First-principles data

DFT (PBE) run on KLaZr2O6 (P4/mmm) finished: computed band gap = 3.1 eV
PBE+D3(BJ) run on In2Li(0001) surface (No. 164), 14.4 Å thick film finished: computed band gap = 0.0 eV
RPBE run on tungsten(111) surface, 12.9 Å thick film finished: computed band gap = 0.0 eV [measured: bulk W (Im-3m): band gap 0 eV (a metal, no gap)]
revPBE run on HfZrSi2 (P21/m), (100) surface, 10.6 Å film finished: computed band gap = 0.0 eV
rVV10 run on rutile MgF2 (P42/mnm), (001) surface, 7.6 Å film finished: computed band gap = 5.7 eV [measured: bulk MgF2 (P42/mnm): band gap 12.4 eV (reflectance)]
DFT-LDA run on MoSi2-type ZnTi2(110) surface, 10.6 Å thick film finished: computed band gap = 0.0 eV
optB88-vdW run on RuAlBiTiO6 (No. 146) finished: computed band gap = 1.2 eV
r2SCAN meta-GGA run on molybdenum trioxide (No. 129) (remark: doubtful: the gap is so narrow that the bands may be crossed or inverted) finished: computed band gap = 0.1 eV [measured: MoO3 (orthorhombic alpha-MoO3, Pnma): band gap 3.2 eV]
HSE06 hybrid DFT run on Sb2SSeTe (P21/m), sheet, 1 layer finished: computed band gap = 1.1 eV
r2SCAN meta-GGA run on AlCu (P4/mmm), (101) surface, 10.7 Å film finished: computed band gap = 0.0 eV [measured: bulk AlCu (C2/m): band gap 0 eV (metallic, no gap)]
DFT-LDA run on AlGaTi2(110) surface (No. 47), 6.9 Å thick film finished: computed band gap = 0.0 eV
HSE06 hybrid DFT run on InGa2SbAs2 (P3m1), (11-20) surface, 8.6 Å film finished: computed band gap = 1.5 eV